Formula  Space group  Case  Method  Remark  Result  measured
tetragonal EuGa₃Al intermetallic  No. 107  uniaxial [001] strain of +1.6%  PBE  -  mean transverse strain -0.493 %  -
rhombohedral Cd₂I₃Cl  No. 166  ε_biax = +1.6% in the (0001) plane, all other strains zero  vdW-DF-cx  doubtful  hole mass (harmonic mean over directions) 0.761 m_e  -
rhombohedral SrLa intermetallic  No. 166  -  AM05  -  lowest optical phonon at the zone centre (negative if imaginary) 48.99 cm⁻¹  -
fcc Cu  -  under biaxial strain of +1.5% in the (110) plane  PET-OMAD-S (machine-learned potential)  -  volume 11.5 Å³ per atom  unstrained Cu (Fm-3m): volume 11.81 Å³/atom (diffraction)